Simulation summary

compound, space group, system, lab value, method, remark, calculated band gap [eV]
cupric oxide, -, "(101) film, with a thickness of about 8 Å", -, hybrid DFT (HSE06), -, 0.00
β-molybdenum disilicide(0001), "P6222, No. 180", film thickness 6.6 Å, -, DFT (PBEsol), -, 0.00
orthorhombic ZnAl2P2I2, "Fmm2, No. 42", "sheet, 1-layer-thick film", -, PBE+D3(BJ), -, 1.52
MoSnSi, P3212, "(0001) surface, 7.0 Å film", -, vdW-DF-cx, -, 0.00
monoclinic SnPtS4, "P2/m, No. 10", -, -, GLLB-SC, -, 1.07
monoclinic BiSb3Se2Te4, "Cm, No. 8", -, -, DFT (PBE), -, 0.48
monoclinic Ag3In2BiO6, "C2/m, No. 12", -, -, HSEsol, -, 2.93
trigonal tellurium(0001), "P3121, No. 152", film thickness 14.0 Å, bulk Te (P3121): band gap 0.35 eV (300 K), DFT (PBEsol), -, 0.00
rhombohedral In2Ga2AlAs5(11-20), "R3m, No. 160", film thickness 8.4 Å, -, DFT (PBE), -, 1.07
monoclinic Pb4S2SeTe, "C2/m, No. 12", -, -, DFT (PBE), -, 0.52
alpha-Ga2O3, R-3c, "(0001) surface, 13.4 Å film", "bulk Ga2O3 (α, corundum, R-3c): band gap 5.1 eV", HSE06@PBE, -, 4.53
hexagonal PtAu(11-20), "P-6m2, No. 187", film thickness 9.7 Å, "bulk Au0.5Pt0.5 (alloy): band gap 0 eV (metallic, no gap)", DFT (PBEsol), -, 0.00
orthorhombic Hg2GeO4, "Fddd, No. 70", "sheet, N = 2 layers", -, DFT (LDA), -, 2.21
In4BP5, Cm, -, -, HSE06@PBE, -, 1.00
cubic cesium hexachlorostannate(111), "Fm-3m, No. 225", film thickness 11.5 Å, "bulk Cs2SnCl6 (cubic vacancy-ordered perovskite, Fm-3m): optical gap 4.4 eV (powder, optical absorption)", DFT (PBEsol), -, 2.45
orthorhombic hafnium silicate, "Cmmm, No. 65", -, HfSiO4 (amorphous): band gap 6.0 eV, DFT (LDA), -, 1.74
rhombohedral PtPd2Bi3, "R-3c, No. 167", -, -, rev-vdW-DF2, -, 0.00
LiFeN, P63mc, "(11-20) surface, 8.8 Å film", -, DFT (PBE), doubtful, 0.00
rock salt magnesium oxide(001), -, film thickness 8.4 Å, "bulk MgO (Fm-3m): band gap 7.7 eV (direct, optical)", DFT (PBEsol), -, 3.63
cubic Li2AgPd(110), "Fm-3m, No. 225", film thickness 4.2 Å, -, DFT (LDA), -, 0.00
tetragonal NaZnP(100), "P4/nmm, No. 129", film thickness 10.0 Å, -, HSEsol, -, 1.29
rhombohedral InGaN2, "R3m, No. 160", -, "In0.5Ga0.5N (alloy, wurtzite, P63mc): band gap 1.75 eV (film, 295 K, optical absorption)", HSE06+D4, -, 1.27
SrBi2O6, P-31m, -, band gap 1.93 eV (PbSb2O6 type), DFT (LDA), -, 1.22
monoclinic Y2CdZrO6, "P21/c, No. 14", -, -, HSE06@PBE, -, 3.45
monoclinic RuCoGeSi(100), "P21, No. 4", film thickness 4.6 Å, -, DFT (LDA), -, 0.00
MgCdZn2O4, Amm2, "(010) surface, 8.0 Å film", -, r2SCAN0+D4, -, 1.52
rhombohedral bismuth oxide(0001), "R-3c, No. 167", film thickness 6.9 Å, bulk Bi2O3 (α): band gap 2.85 eV (indirect), PBE+D3(BJ), -, 2.13
monoclinic BaSeS3(100), "P21/m, No. 11", film thickness 5.4 Å, -, DFT (PBEsol), -, 1.48
tetragonal SnSi2(110), "I41/amd, No. 141", film thickness 3.5 Å, -, DFT (LDA), -, 0.00
SiC, R-3m, -, "SiC (α (wurtzite), P63mc): band gap 3.3 eV (indirect)", DFT (PBE), -, 0.41
orthorhombic In2AlSb2As(010), "Imm2, No. 44", film thickness 13.3 Å, -, DFT (r2SCAN), -, 0.88
monoclinic Al5InP3As3(010), "Cm, No. 8", film thickness 6.0 Å, -, HSE06@PBE, -, 1.01